compound  space group  system  measured  theory  remark  result
Zr2NbN3 (zirconium niobium nitride)  P-3m1  -  -  DFT (PBE)  -  lattice parameter a 3.212 Å; c lattice constant 7.825 Å; D_calc 7.536 g/cc; mean nearest-neighbour (NN) spacing 2.258 Å; smallest first-neighbour distance of niobium 2.241 Å; longest Nb bond length in the first coordination shell 2.241 Å
CdI2-type MgBr2  -  -  -  DFT-LDA  -  lowest zone-centre optic mode frequency (negative when imaginary) 97.65 cm⁻¹
LaSb5O12  R-3m  ε_biax = +2.4% in the (0001) plane  -  HSEsol  -  calculated bandgap 4.21 eV
ordered Ga0.5Al0.5  Pm-3m  -  -  DFT-LDA  doubtful: it includes the strain energy of another functional's geometry  total energy with respect to the Cm structure 58.89 meV/atom
CaSe2 (calcium selenide)  I4/mmm  uniaxial [001] strain of +3%  -  PET-MAD-S 1.6+D3(BJ) (machine-learned potential)  without LO-TO splitting  highest-frequency Γ mode without LO–TO splitting 246 cm⁻¹
SiC  P63/mmc  -  SiC (phase not stated): formation enthalpy = -15 kcal/mol (298 K)  PBE+D3(BJ)  -  heat of formation 0.30 eV atom⁻¹
TiSnSe4 (titanium tin selenide)  P2/m  ε_biax = -1% in the (100) plane  -  r2SCAN+D3(BJ)  -  average volume per atom 24.1 Å^3/atom
AgNa3O2 (silver sodium oxide)  R-3m  -  -  MACE-MPA-0+D3(BJ) (machine-learned potential)  -  lowest zone-centre optic mode frequency (negative when imaginary) -106.3 cm⁻¹
LaIr3Ge2  P6/mmm  +3% uniaxial strain along [1-100], other dimensions held  -  DFT (PBEsol)  -  lowest zone-centre optic mode frequency (negative when imaginary) 42.17 cm⁻¹
Mg2Zn3CdO6  Cm  +3% uniaxial strain along [010]  -  vdW-DF-cx  -  calculated direct band gap 1.344 eV
ordered Ga1.5In0.5O3  R3  -  -  r2SCAN meta-GGA  -  G_Hill 89.32 GPa; E_Hill 234.9 GPa; single-crystal elastic constant C11 373.8 GPa; single-crystal elastic constant C12 178.0 GPa; single-crystal elastic constant C13 125.5 GPa
CsAlO2 (cesium aluminum oxide)  Fd-3m  -  volume = 16.60 Å³/atom (diffraction)  DFT (PBEsol)  -  average volume per atom 16.7 Å^3/atom
YPbPS  P4/mmm  -4.5% biaxial strain in the (001) plane  -  DFT (PBE)  -  average volume per atom 22.8 Å^3/atom
In3GaTeSe3  P3m1  +0.75% shear strain between [11-20] and [1-100]  -  HSE06@PBE  -  calculated direct band gap 0.619 eV
Pd2GeSi  Pmc21  +0.75% shear strain between [001] and [010]  -  DFT (PBE)  -  density of states within about 0.2 eV of the Fermi energy 0.254 states/eV per atom; energy relative to the unstrained structure 0.237 meV/atom; shear stress component 0.623 GPa
ordered Sn0.5Si0.5C  R3m  ε_biax = +1.6% in the (0001) plane  -  PBE0@PBE  -  calculated direct band gap 3.727 eV
zinc-blende HfC  F-43m  -  HfC (Fm-3m): shear modulus = 195 GPa (room-temperature experiment of Brown et al. 1966); HfC (rock salt, Fm-3m): Young's modulus = 424 GPa  DFT (PBEsol)  -  G_Hill 22.97 GPa; E_Hill 65.84 GPa; single-crystal elastic constant C11 170.3 GPa; single-crystal elastic constant C12 160.6 GPa; single-crystal elastic constant C44 55.46 GPa
W2O3S3  Cmm2  uniaxial [010] strain of -0.5%  -  r2SCAN+D3(BJ)  -  calculated bandgap 0.00 eV
Pb3Zr2TiO9 (lead zirconium titanium oxide)  Amm2  -  -  DFT (PBE)  doubtful  conduction-band effective mass 1.92 m₀
Ba2CuB6O12  R-3  -  -  DFT (PBE)  doubtful  density of states within about 0.4 eV of the Fermi energy 0.135 states/eV per atom; spin polarization near E_F -94.89 %
Pb2TiTaO6 (lead titanium tantalum oxide)  P4/mmm  -  -  DFT (PBEsol)  -  average volume per atom 12.6 Å^3/atom
Mo2AgTe4 (molybdenum silver telluride)  Fd-3m  -  -  DFT (PBE)  -  density of states within about 0.4 eV of the Fermi energy 0.580 states/eV per atom; spin polarization near E_F 29.96 %; maximum local spin moment 1.927 Bohr magnetons
VSn4S9Se  P3m1  +1.2% biaxial strain in the (0001) plane  -  DFT-LDA  -  density of states within about 0.4 eV of the Fermi energy 0.218 states/eV per atom; spin polarization near E_F 68.55 %; maximum local spin moment 1.148 Bohr magnetons
Ti2Pd3AlCl2  I-4m2  -  -  r2SCAN+rVV10  doubtful: it includes the strain energy of another functional's geometry  heat of formation -0.80 eV atom⁻¹